Computed values

formula, symmetry, case, expt., theory, remark, result
BiIn3O6, R3, +3% uniaxial strain along [11-20], -, DFT-PBE, -, volume per atom 14.3 Å³ per atom
BaPbTi2O6, Fm-3m, -, -, SevenNet-0 (machine-learned potential), -, volume per atom 12.8 Å³ per atom
ordered Cd0.5Hg0.5Te, Pmn21, -, -, DFT-r2SCAN, -, softest optical mode frequency at q = 0 (negative if unstable) 17.87 cm^-1
InGaAlN3, P3m1, -, -, DFT-PBEsol, doubtful, ε_s 11.2
MgZn3S4, Pm, -, "Zn0.75Mg0.25S (alloy, P63mc): band gap = 3.95 eV (film, 300 K, optical transmission)", DFT-PBEsol, -, calculated direct band gap 2.295 eV
In2GaSb3, Imm2, +2.4% uniaxial strain along [100], -, PET-OMat-S (machine-learned potential), -, softest optical mode frequency at q = 0 (negative if unstable) 40.97 cm^-1
WSiC2, P3m1, P3m1 order with 25% unlike pairs, -, DFT-PBEsol, -, average DOS within approximately ±0.4 eV of the Fermi level 0.360 states/eV per atom; configurational energy (P63mc ordering taken as zero) -97.81 meV atom⁻¹
Sr2ZrCN4, C2/m, -, -, DFT-PBE, -, volume per atom 14.0 Å³ per atom
LuScTa2O8, C2, -, -, PBE0, -, calculated energy gap 6.25 eV
HfZr2TiS8, P-4m2, -, -, PBEsol+U, -, average electron effective mass 0.56 m0
LuFeCo4Al7, Imm2, -, -, DFT-PBE, -, volume per atom 13.9 Å³ per atom
Ga3AlN2As2, Cmm2, -, -, DFT-PBEsol, -, volume per atom 16.2 Å³ per atom
ZrW3TiC5, R3m, at 12 GPa, -, DFT-PBEsol, -, volume per atom 10.3 Å³ per atom
InNaO, P4/mmm, +0.75% biaxial strain in the (110) plane, -, PET-MAD-S 1.6 (machine-learned potential), -, volume per atom 16.5 Å³ per atom
GeBi3SbTe7, P3m1, -, -, optB88-vdW, -, orientationally averaged effective hole mass (harmonic average) 0.097 m0
Zr3Si3N8, R-3m, -, -, DFT-PBEsol, -, lattice constant a 5.880 Å; c lattice constant 15.20 Å; density 5.144 g/cm³; average distance from each atom to its closest neighbor 1.970 Å; minimum first-shell distance around Zr 2.017 Å; maximum first-shell bond length around zirconium 2.188 Å
Fe2Co4ZnSi, R-3m, -, -, DFT-PBEsol, -, lattice constant a 3.942 Å; c lattice constant 19.32 Å; density 8.446 g/cm³; average distance from each atom to its closest neighbor 2.375 Å
hcp iron, P63/mmc, -, -, DFT-r2SCAN, doubtful: it includes the strain energy of another functional's geometry, energy relative to the body-centred cubic (bcc) structure 883.5 meV atom⁻¹
alpha-GeTe, R3m, -, -, DFT-HSE06, -, calculated direct band gap 0.696 eV
Ca3SnO, Pm-3m, on the lattice of Sr3SnO, -, DFT-r2SCAN, -, bulk modulus B 23 GPa
HfTi2O6, C222, -, -, SevenNet-l3i5 (machine-learned potential), -, volume per atom 21.7 Å³ per atom
Hf2ZrTiN4, Cm, -, -, DFT-PBE, doubtful: it includes the strain energy of another functional's geometry, formation energy -1.68 eV atom⁻¹
Hf3WO8, P-4m2, -, -, DFT-PBEsol, -, formation energy -2.99 eV atom⁻¹
Sr3HfTi2O9, P4/mmm, "+1% biaxial strain in the (100) plane, other dimensions held", -, DFT-r2SCAN, -, average electron effective mass 0.69 m0
TaNb2WC4, R3m, -, -, PW91, -, average DOS within approximately ±0.2 eV of the Fermi level 0.357 states/eV per atom
TaNbW2S8, Pmm2, -, -, DFT (LDA), doubtful: it includes the strain energy of another functional's geometry, formation energy -1.12 eV atom⁻¹
zinc silicon nitride, R3m, +1% biaxial strain in the (0001) plane, -, rSCAN, -, calculated energy gap 0.91 eV
white tin (tin), -, -, "density = 7298 kg/m³, or 7.298 g/cm³ (white, 293 K), a = 5.832, c = 3.182 Å (tetragonal, powder, 298 K, X-ray diffraction)", DFT-PBE, -, density 6.949 g/cm³; average distance from each atom to its closest neighbor 3.073 Å; lattice constant a 5.930 Å; c lattice constant 3.226 Å; shortest interatomic distance involving Sn 3.073 Å
Ti2HfMoC4, C2/m, +1.2% uniaxial strain along [010], -, PET-OMAD-S (machine-learned potential), -, volume per atom 10.6 Å³ per atom
GePb3C3Sn, Pmm2, -1.5% uniaxial strain along [100], -, MACE-MPA-0 (machine-learned potential), -, E(ε) − E(0) 1.280 meV atom⁻¹; uniaxial stress σ (positive in tension) -1.311 GPa
Sb2STe2, R3m, at 1.5 GPa, -, PET-OMat-S+D3(BJ) (machine-learned potential), -, softest optical mode frequency at q = 0 (negative if unstable) 61.67 cm^-1
MoNbAl4, P2, -, -, CHGNet 0.3.0 (machine-learned potential), -, volume per atom 15.9 Å³ per atom